First-principles data

## Pb₂Cd₂NiAu in F222
SevenNet-l3i5 (machine-learned potential) results
ΔHf: 0.0 eV/atom

## orthorhombic PtGe
PBEsol results
ΔHf: -0.5 eV/atom
experiment: formation enthalpy -90.79 kJ/mol, or -0.4705 eV/atom (direct synthesis calorimetry)

## HgSrPBr in Pmm2
LDA results
remark: doubtful: it includes the strain energy of another functional's geometry
ΔHf: -1.0 eV/atom

## LaAgOTe in P3m1
PBE results
ΔHf: -1.5 eV/atom

## IrPt3Si4 in Pm
SevenNet-l3i5 (machine-learned potential) results
ΔHf: -0.7 eV/atom

## Al₃CuCo₃Pt in P4mm
r²SCAN results
remark: doubtful: it includes the strain energy of another functional's geometry
ΔHf: -0.5 eV/atom

## MoTa₂Si₆ in C222
MACE-MPA-0 (machine-learned potential) results
ΔHf: -0.5 eV/atom

## TaBiPI in P3m1
PBE+D3(BJ) results
ΔHf: 0.1 eV/atom